We ran PBEsol on tetragonal indium arsenide (space group I-4m2, no. 119) and found that its atomic volume is 22.2 Å3/atom. As measured, InAs (F-43m) has a volume of 27.79 Å³/atom (diffraction).
We ran PBEsol on orthorhombic Si2TiV (space group Immm, no. 71) and found that its atomic volume is 13.4 Å3/atom.